- In2GaAlSb4 in R3m: r2SCAN min. optical phonon freq. at Γ (imag. as negative) 31.06 cm^-1, mean κ_lat (T = 300 K) 14.41 W/(m·K), κL (⊥ c, 300 K) 15.75 W/(m·K), c-axis phonon thermal conductivity κph at T = 300 K 11.72 W/(m·K), mean κ_lat of the monoisotopic crystal at T = 300 K 14.56 W/(m·K)
- ZnIn2Se4 in P-42m: PET-OMat-S (machine-learned potential) atomic volume 28.4 Å^3/atom [experiment: ZnIn2Se4 (I-4): volume = 26.60 Å³/atom (diffraction)]
- Zn2Ga2O5 in R3m: r2SCAN effective mass of electrons 0.23 m_e
- anti-CdCl2-type Y₂C, +1.6% (0001) biaxial strain: r2SCAN electronic DOS in a window of about ±0.2 eV centered on the Fermi energy 0.788 states/eV per atom, mean magnitude of the group velocity on the Fermi surface 2.106 10⁵ m/s, ΔE vs. the undeformed cell 6.933 meV atom⁻¹, average in-plane normal stress (+ tensile, − compressive) 2.946 GPa
- CuAuSn in F-43m, cubic, constrained to the CuInSn lattice: LDA calculated E_gap 0.00 eV
- CuAu-type CuInS₂: PET-OMAD-S (machine-learned potential) K0 73 GPa [experiment: CuInS2 (chalcopyrite, I-42d): bulk modulus = 71.1 GPa]
- Ba₂SrIn₂ in P-3m1, trigonal: PBEsol electronic DOS in a window of about ±0.2 eV centered on the Fermi energy 0.761 states/eV per atom, arithmetic mean of the Voigt and Reuss shear moduli 7.83 GPa, VRH-averaged elastic modulus E 20.56 GPa, elastic modulus C11 28.58 GPa, elastic modulus C12 18.29 GPa, elastic modulus C13 8.23 GPa
- YNi2Ga in R-3m: SevenNet-l3i5 (machine-learned potential) formation energy -0.55 eV/atom
- Ag₂CaSnCl₆ in R3, rhombohedral: r2SCAN formation energy -1.39 eV/atom
- Ga4Te2SeS in R3m: r2SCAN+D3(BJ) atomic volume 26.6 Å^3/atom
- Sc₅Co₄Cu in P4/mmm, tetragonal: PET-OMat-S (machine-learned potential) formation energy -0.35 eV/atom
- Sn2OBr2 in C2/m: r2SCAN+rVV10 effective mass of electrons 0.50 m_e
- Ga4AlAs5 in R3m: r2SCAN+rVV10 (remark: doubtful: it includes the strain energy of another functional's geometry) formation energy -0.47 eV/atom
- Ir3In in Pm-3m, on the lattice of Pt3In: r2SCAN+SOC (remark: doubtful) mean magnitude of the group velocity on the Fermi surface 2.739 10⁵ m/s
- AlTe in R3m, rhombohedral, pressurized to 4 GPa: rev-vdW-DF2 min. optical phonon freq. at Γ (imag. as negative) 50.97 cm^-1, mean κ_lat (T = 300 K) 9.568 W/(m·K), κL (⊥ c, 300 K) 11.69 W/(m·K), mean κ_lat of the monoisotopic crystal at T = 300 K 10.19 W/(m·K)
- ScCu₂YO₄ in P-3m1, trigonal: PBEsol calculated direct gap Eg,dir 2.464 eV
- HfRh2Cu in P4/mmm: rev-vdW-DF2 atomic volume 14.8 Å^3/atom
- La3Cd2 in I4/mmm: HISS atomic volume 33.0 Å^3/atom
- TiCo₂Al₂ in I4/mmm, tetragonal, pressurized to 6 GPa: EAM (force field) (remark: without LO-TO splitting) highest phonon wavenumber at q = 0 (without LO–TO splitting) 330 cm^-1
- Sb3GaSe3STe2 in Cm: HSE06+D3(BJ) (remark: doubtful: it includes the strain energy of another functional's geometry) mixing enthalpy with respect to Cm Sb₃GaSe₄Te₂ and Cm Sb₃GaS₄Te₂ -5.374 meV atom⁻¹
- CsLiPtF6 in P312: LDA (remark: doubtful: it includes the strain energy of another functional's geometry) formation energy -2.34 eV/atom
- CuNbO₃ in C2/m, monoclinic, (001) in-plane biaxial strain of +2%, no out-of-plane cell relaxation: r2SCANh calculated direct gap Eg,dir 1.953 eV, ΔE vs. the undeformed cell 4.893 meV atom⁻¹, average in-plane normal stress (+ tensile, − compressive) 2.839 GPa [experiment: unstrained CuNbO3 (C2/m): smallest direct gap = 2.09 eV (powder, diffuse reflectance)]
- Li₃PSe₄ in I-42m, tetragonal: PBEsol (remark: without LO-TO splitting) highest phonon wavenumber at q = 0 (without LO–TO splitting) 424 cm^-1
- MgIn2GeN4 in I-42m: PBEsol mh* (harmonic average over directions) 0.275 m_e, arithmetic mean of the Voigt and Reuss shear moduli 64.99 GPa, VRH-averaged elastic modulus E 169.3 GPa, elastic modulus C11 202.0 GPa, elastic modulus C12 110.4 GPa